With PBEsol, we obtain for PdAuAg<sub>2</sub>Sn<sub>6</sub> (P2) (+1.6% [100] uniaxial strain) a density of states within about 0.2 eV of the Fermi level of 0.408 states/eV per atom, an energy relative to the unstrained cell of 0.718 meV/atom and a uniaxial stress, positive in tension of 0.590 GPa.
With vdW-DF3-opt2, we obtain for LaRhP (I41md) a density of states within about 0.2 eV of the Fermi level of 0.551 states/eV per atom.
Calculations on C<sub>6</sub>H<sub>22</sub>Cl<sub>4</sub>N<sub>2</sub>Sn (P-1) with r2SCAN (remark: doubtful: it includes the strain energy of another functional's geometry) yield an energy of formation of -0.40 eV/atom.
With SevenNet-0 (machine-learned potential), we obtain for Zr<sub>2</sub>PdMn<sub>3</sub>Al<sub>2</sub> (P3m1) (-0.8% (10-10) biaxial strain) an energy relative to the unstrained cell of 1.192 meV/atom and a mean in-plane stress, positive in tension of -1.523 GPa.
With HSE06, we obtain for BaCa<sub>2</sub>Sn (Cmcm) a density of states within about 0.2 eV of the Fermi level of 0.214 states/eV per atom, a shear modulus (Hill average) of 15.02 GPa, a Young's modulus (Hill average) of 37.09 GPa, a Poisson's ratio (Hill average) of 0.234, a longitudinal speed of sound in a polycrystal of 3.552 km/s and a transverse speed of sound in a polycrystal of 2.092 km/s.
Experimentally, GeS2 (I-42d) has a = 5.48, c = 9.143 Å (diffraction). Experimentally, GeS2 (phase not stated) has a density of 3.01 g/cm³. Calculations on tetragonal GeS<sub>2</sub> (I-42d) with PBEsol yield a lattice constant a of 5.579 Å, a lattice constant c of 9.010 Å, a density of 3.239 g/cm³ and a mean distance to the nearest neighbour of 2.229 Å.
Experimentally, unstrained As2S3 (amorphous, glass) has a band gap of 2.4 eV (approximate value). With sX-LDA, we obtain for As<sub>2</sub>S<sub>3</sub> (P-1) ([010] axis strained by +1.5%, remaining dimensions unchanged) a calculated band gap of 2.39 eV.
Calculations on SbAs<sub>3</sub>Se<sub>6</sub> (P2<sub>1</sub>/m) with N12-SX yield a calculated band gap of 0.95 eV.
As measured, UO3 (P21) has a band gap of 2.17 eV (experimental value quoted from Idriss). With HSE06, we obtain for UO<sub>3</sub> (Pm-3m) a calculated smallest direct gap of 3.651 eV.
With HSE06, we obtain for LiYbSe<sub>2</sub> (R-3m) an elastic Debye temperature of 251.8 K.
Calculations on Rh<sub>2</sub>NiCu<sub>5</sub> (C2/m) with PBEsol yield a calculated band gap of 0.00 eV.
Calculations on Mg4ZnSSe4 (P1) (-1% uniaxial strain along [001]) with DD-RSH-CAM yield a calculated smallest direct gap of 4.104 eV.
With MACE-MPA-0 (machine-learned potential), we obtain for RbGaHf<sub>2</sub>O<sub>6</sub> (P4/mmm) a bulk modulus of 139 GPa.
With rev-vdW-DF2, we obtain for SnTe<sub>2</sub> (P-6m2) an energy of formation of -0.06 eV/atom.
Calculations on Ti<sub>3</sub>MoSi<sub>4</sub> (Pm) (-1.5% (001) biaxial strain) with SevenNet-l3i5 (machine-learned potential) yield an energy relative to the unstrained cell of 4.565 meV/atom and a mean in-plane stress, positive in tension of -3.334 GPa.
Calculations on Ca<sub>2</sub>MgNi<sub>4</sub>Sn<sub>3</sub> (P-4m2) with r2SCAN yield an energy of formation of -0.36 eV/atom.